Simulation summary

Task: estimate the revPBE+D3(BJ) result for AlInGa2SbAs3 in Pm.
Answer: cell volume per atom 25 A^3/atom

Q: What does LAK give for a neutral Ag-on-Cd antisite defect (Ag<sub>Cd</sub>) in cubic CdAg<sub>2</sub>Li in Fm-3m, cubic (supercell size: 32 atoms)?
A: The density of states N(E) averaged over approximately E<sub>F</sub> ± 0.4 eV is 0.298 states/eV per atom.

Q: What does WC give for the (110) surface of In2NP in Pmc21 (6.6 Å film)?
A: The conduction band minimum below the vacuum level is 4.1 eV.

Q: What does AM05 give for a neutral Ca-site vacancy (V<sub>Ca</sub>) in infinite-layer CuCaO<sub>2</sub> (32-atom supercell, elemental reference states) (remark: doubtful: it includes the strain energy of another functional's geometry)?
A: The E<sub>f</sub> is 7.9 eV.

Task: estimate the PBE result for the (100) surface of InGaN2 in Pmn21 (5.1 Å film).
Answer: surface energy σ 1.4 J m⁻²

Q: What does LDA give for a C substitutional on N (C<sub>N</sub>) (site 2 of 3) in monoclinic ordered Hf<sub>0.6</sub>Zr<sub>0.4</sub>N in C2/m, monoclinic (1 of 15 replaced)?
A: The density of states N(E) averaged over approximately E<sub>F</sub> ± 0.4 eV is 0.298 states/eV per atom.

Task: estimate the r2SCAN result for the (10-10) surface of trigonal Ga<sub>2</sub>AlIn<sub>3</sub>P<sub>3</sub>As<sub>3</sub> in P31m, trigonal (t<sub>film</sub> = 12.3 Å).
Answer: calculated bandgap energy 1.4 eV

Task: estimate the revPBE result for the (100) surface of orthorhombic GaPd<sub>2</sub>Sb in Pmn2<sub>1</sub>, orthorhombic (t<sub>film</sub> = 5.6 Å) (remark: doubtful: it includes the strain energy of another functional's geometry).
Answer: surface energy σ 0.9 J m⁻²

Task: estimate the LDA result for cubic cesium lead tribromide.
Answer: lattice parameter a 5.786 Å, D<sub>calc</sub> 4.970 g/cm3, nearest-neighbor distance averaged over all atoms 3.133 Å and average distance from Br to its 2 nearest neighbors 2.893 Å
Experimentally, it has a = 5.874 Å (cubic perovskite). Experimentally, CsPbBr3 (orthorhombic, Pnma) has a density of 4.86 g/cm³.

Task: estimate the LDA result for C15 Zn<sub>2</sub>Zr (remark: doubtful).
Answer: density of states N(E) averaged over approximately E<sub>F</sub> ± 0.4 eV 0.973 states/eV per atom

Task: estimate the r2SCAN result for AuCu3Sn4 in C2/m.
Answer: cell volume per atom 20 A^3/atom

Q: What does PBE0 give for rhombohedral FeLaSr<sub>2</sub>O<sub>6</sub> in R-3, rhombohedral?
A: The calculated largest energy gap near the Fermi level is 2.684 eV, the calculated highest occupied to lowest unoccupied eigenvalue gap is 2.684 eV and the max. atomic spin moment m<sub>s</sub> is 3.021 μB.

Task: estimate the LDA result for the (010) surface of Ge3SSeTe in Cm (6.0 Å film).
Answer: ionization potential (IP) 5.3 eV

Task: estimate the MACE-MPA-0 (machine-learned potential) result for the (001) surface of FeB-type MnB in Pnma (8.2 Å film).
Answer: surface energy σ 3.0 J m⁻²

Q: What does PBE give for a neutral Si-site vacancy (V<sub>Si</sub>) (next to 5 Si and 5 W) in monoclinic W<sub>2</sub>NbSi<sub>6</sub> in C2/m, monoclinic (supercell size: 27 atoms)?
A: The density of states N(E) averaged over approximately E<sub>F</sub> ± 0.4 eV is 0.364 states/eV per atom.

Task: estimate the PET-OMat-S (machine-learned potential) result for tetragonal VNb<sub>2</sub>CN<sub>2</sub> in I4/mmm, tetragonal.
Answer: isotropic shear modulus μ (Hill approximation) 130.0 GPa, polycrystalline Young's modulus (Hill) 334.6 GPa, C<sub>11</sub> 484.3 GPa, C<sub>12</sub> 270.7 GPa, C<sub>13</sub> 116.5 GPa and C<sub>33</sub> 422.3 GPa

Q: What does r2SCAN give for a neutral O vacancy in KNa2AuO2 in Pnnm (24-atom cell, from the pure elements) (remark: doubtful: it includes the strain energy of another functional's geometry)?
A: The E<sub>f</sub> is 3.6 eV.

Q: What does r2SCAN give for the (100) surface of LuNi2B2C in I4/mmm (5.1 Å film) (remark: doubtful: it includes the strain energy of another functional's geometry)?
A: The surface energy σ is 2.5 J m⁻².

Q: What does PET-OMat-S (machine-learned potential) give for orthorhombic SnZn<sub>2</sub>Li<sub>6</sub>Pt<sub>6</sub>Ge in Fmm2, orthorhombic?
A: The cell volume per atom is 15 A^3/atom.

Q: What does PET-OMat-S (machine-learned potential) give for rhombohedral Al<sub>2</sub>GaIn<sub>2</sub>P<sub>5</sub> in R3m, rhombohedral?
A: The cell volume per atom is 23 A^3/atom.

Task: estimate the PBEsol result for the (100) surface of Al3As2Bi in I-4m2 (8.3 Å film).
Answer: calculated minimum direct band gap 0.809 eV

Task: estimate the PBE result for a Ca substitutional on Sc (Ca<sub>Sc</sub>) in hexagonal Ag<sub>2</sub>ScNaAs<sub>2</sub> in P-62m, hexagonal (1 of 6 replaced).
Answer: lattice parameter a 7.058 Å, c lattice constant 8.478 Å, average nearest-neighbor distance at the 15-coordinate dopant site 3.280 Å and volume change per atom 0.816 %

Q: What does PET-OMat-S (machine-learned potential) give for LaMn2Ir2As12 in C2/m?
A: The B<sub>0</sub> is 119 GPa.

Task: estimate the LDA result for the (100) surface of orthorhombic silver(I) selenide in Cmcm, orthorhombic (t<sub>film</sub> = 6.8 Å).
Answer: ionization potential (IP) 5.4 eV

Q: What does PBE give for the (110) surface of MgZnO2 in P4/mmm (10.7 Å film)?
A: The calculated minimum direct band gap is 2.466 eV.
In experiments on MgZnO2 (alloy, P63mc), the band gap is 4.5 eV (film).

Q: What does PBE give for the (101) surface of L10 NiFe in P4/mmm (10.1 Å film) (remark: doubtful: it includes the strain energy of another functional's geometry)?
A: The surface energy σ is 2.4 J m⁻².

Task: estimate the PW91 result for the (11-20) surface of trigonal cadmium germanium nitride in P3m1, trigonal (t<sub>film</sub> = 8.2 Å).
Answer: ionization potential (IP) 4.9 eV

Q: What does PBEsol give for a neutral Zr vacancy in ZrTi3N4 in Pm-3m (32-atom cell)?
A: The mean outward NN displacement Δr around the defect is -0.026 Å and the maximum host-atom displacement is 0.109 Å.

Task: estimate the r2SCAN result for the (11-20) surface of trigonal Al<sub>3</sub>NPAs in P3m1, trigonal (t<sub>film</sub> = 5.5 Å).
Answer: surface energy σ 0.7 J m⁻²

Task: estimate the PET-OMAD-S (machine-learned potential) result for the (11-20) surface of rhombohedral Al<sub>2</sub>Ga<sub>2</sub>InSb<sub>5</sub> in R3m, rhombohedral (t<sub>film</sub> = 6.6 Å).
Answer: surface energy σ 0.5 J m⁻²

Task: estimate the WC result for the (10-10) surface of trigonal NbTiBa<sub>2</sub>S<sub>6</sub> in P-3m1, trigonal (t<sub>film</sub> = 5.8 Å).
Answer: E<sub>vac</sub> − E<sub>F</sub> 3.6 eV

Q: What does rev-vdW-DF2 give for a free-standing 2D crystal of 1T-PtSSe (2L) (remark: doubtful)?
A: The conduction band minimum below the vacuum level is 5.5 eV.